BiScO3 (space group Pnma) | r2SCANh | volume 13.0 A^3/atom [lab value: BiScO3 (C2): volume = 13.73 Å³/atom (diffraction)]
strontium gallium nitride Sr₃GaN₃ (space group P6₃/m) | GGA-PBE | volume 19.5 A^3/atom [lab value: volume = 19.25 Å³/atom (235 K, diffraction)]
barium uranium titanium oxide BaUTiO₆ (space group P2₁/c) | r2SCAN+U | volume 15.5 A^3/atom [lab value: volume = 15.32 Å³/atom (diffraction)]
titanium iridium platinum boride Ti₄IrPtB₂ (space group I4/mcm) | r²SCAN | volume 13.2 A^3/atom
lead tantalum oxide PbTa₂O₆ (space group P4/mmm) | r²SCAN | volume 13.9 A^3/atom
Sc2NiSi (space group Pmn21) | GGA-PBE | volume 17.7 A^3/atom
PF5 (space group P63/mmc) | r2SCAN+D4 | volume 12.9 A^3/atom
CsSrBr3 (space group I4/mcm) | r2SCAN+rVV10 | volume 39.9 A^3/atom
Cs2NaSb7 (space group P1) | HSEsol | volume 41.8 A^3/atom
ScCoH6 (space group R-3m) | r²SCAN | volume 6.4 A^3/atom
TiCrP (space group Pnma) | r²SCAN | volume 13.3 A^3/atom [lab value: TiCrP (P-62m): volume = 12.96 Å³/atom (diffraction)]
iron rhodium antimonide Fe₄Rh₅Sb (space group C2/m) | GGA-PBE | volume 14.2 A^3/atom
LiAl₂SbO₆ (space group R3) | r²SCAN | volume 9.4 A^3/atom
Mo3Mn2GeN (space group Fd-3m) | DFT-LDA | volume 11.7 A^3/atom
Li₂SrGeO₄ (space group Pmn2₁) | HSE | volume 12.2 A^3/atom
Ra₂SrSi₂O₇ (space group P4̄2₁m) | r²SCAN | volume 18.0 A^3/atom
ScAl(OH)₆ (space group R3) | r2SCAN+rVV10 | volume 7.6 A^3/atom
LaNiO2 (space group C2/m) | r2SCAN+U | volume 18.1 A^3/atom
EuAu2InO4 (space group P2/m) | r²SCAN | volume 16.2 A^3/atom
MnO₃Cl (space group Cmc2₁) | GGA-PBE | volume 23.7 A^3/atom
CaHfN2 (space group I41/amd) | HSE | volume 12.9 A^3/atom
thallium silver copper fluoride TlAgCuF₅ (space group C2/c) | r²SCAN | volume 15.5 A^3/atom
YbOCl (space group R3̄m) | r2SCAN+rVV10 | volume 18.2 A^3/atom
lithium radium fluoride LiRaF₃ (space group Pm3̄m) | r2SCAN0 | volume 13.3 A^3/atom